Computed values

1. Dy-doped anatase TiO2 with 2 Dy substituting for Ti and 1 oxygen vacancy per 16 formula units, lowest in energy of the arrangements tried, cell shape and volume relaxed, space group P1, parent anatase cell axes with a ≤ b: PBEsol (remark: not checked against measurements; the anatase cell is probably only metastable) a-axis lattice constant 3.801 Å, b 3.807 Å, c-axis lattice constant 9.917 Å, volume per formula unit 35.87 Å^3, maximum lattice angle deviation from 90° 0.1 deg
2. planar-constrained hexagonal h-AlN with 25% of the cations replaced by Zn and 25% by Zr, fully relaxed, single Al24Zn12Zr12N48 SQS: PBEsol (remark: not checked against measurements) a-axis lattice constant 3.455 Å, c-axis lattice parameter 4.409 Å
3. wurtzite Al0.67Sc0.33N with 8.33% Ga on the cation sublattice, (0001) thin film under 0% biaxial strain, one quasirandom Al28Sc16Ga4N48 supercell: r²SCAN+rVV10 (remark: not checked against measurements) a-axis lattice constant 3.266 Å, c-axis lattice parameter 5.021 Å
4. wurtzite polymorph of Ga0.75Sc0.25N with 2.08 vacancies per 100 cation sites charge-balanced by 2.08 vacancies per 100 N sites, fully relaxed, single Ga35Sc12N47 SQS: PBEsol a-axis lattice constant 3.273 Å, c-axis lattice parameter 5.213 Å
5. CsCl-type MgAu: RPBE cell parameter a 3.342 Å [expt.: a = 3.266 Å (CsCl type (B2))]
6. zinc blende Ge0.5Si0.5, ordered structure model: r²SCAN cell parameter a 5.553 Å
7. rutile-type TiO2 with 2 substitutional Ga on the Ti sublattice and 1 vacancy on the O sublattice per 16-formula-unit cell, lowest-energy configuration in the search, zero-stress geometry, symmetry Cm, a ≤ b along the parent rutile axes: PBEsol (remark: not checked against measurements) a-axis lattice constant 4.595 Å, b 4.595 Å, c-axis lattice constant 2.949 Å, volume per formula unit 31.13 Å^3, maximum lattice angle deviation from 90° 1.0 deg
8. CaAu5 in #216: r²SCAN cell parameter a 7.796 Å [expt.: a = 7.747 Å (C15b)]
9. perovskite SrTiO3/SrZrO3 (001) superlattice, 1 and 1 cation planes in turn, stress-free, space group Pc, pseudocubic axes a ≤ b: PBEsol (remark: not checked against measurements) a-axis lattice constant 3.999 Å, b 3.999 Å, c-axis lattice constant 3.998 Å, volume per formula unit 63.94 Å^3, average bond angle at anions shared by neighboring octahedra 161.9 deg, maximum lattice angle deviation from 90° 0.1 deg
10. Pca21-phase HfO2 doped with 3.12% La and 3.12% Gd (cation-site basis) and containing 1.56% compensating O vacancies (O-site basis), fully relaxed, single Hf30LaGdO63 SQS: r²SCAN (remark: not checked against measurements) a-axis lattice constant 5.269 Å, lattice parameter b 5.050 Å, c-axis lattice parameter 5.096 Å
11. polar o-Hf0.5Zr0.5O2 with 3.12% of the cations replaced by Be and 1.56% of the O sites left vacant as compensation, fully relaxed, single Zr16Hf15BeO63 SQS: LDA (remark: not checked against measurements) a-axis lattice constant 5.191 Å, lattice parameter b 4.995 Å, c-axis lattice parameter 5.031 Å
12. polar orthorhombic (Pca21) HfO2 with uncompensated vacancies on 3.12% of the O sites, (001) film at +2% biaxial strain, Hf32O62 cell: r²SCAN+rVV10 (remark: not checked against measurements) a-axis lattice constant 5.335 Å, lattice parameter b 5.115 Å, c-axis lattice parameter 4.965 Å
13. wurtzite GaN with Ca on 4.17% of the cation sites and Ti on 4.17% of the cation sites, stress-free, one quasi-random Ga44Ca2Ti2N48 cell: r²SCAN (remark: not checked against measurements) a-axis lattice constant 3.213 Å, c-axis lattice parameter 5.206 Å
14. BaZn2Sn2 in #129: r²SCAN cell parameter a 4.760 Å, c-axis lattice parameter 11.293 Å [expt.: a = 4.746, c = 11.33 Å (powder X-ray diffraction)]
15. planar-constrained hexagonal h-AlN with 25% of the cations replaced by Mg and 25% by Hf, fully relaxed, single Al24Mg12Hf12N48 SQS: PBEsol (remark: not checked against measurements) a-axis lattice constant 3.490 Å, c-axis lattice parameter 4.318 Å
16. cubic zinc-blende GaN with 6.25% of the cations substituted by B, fully relaxed, single Ga45B3N48 SQS: r²SCAN+rVV10 (remark: not checked against measurements) a-axis lattice constant 4.435 Å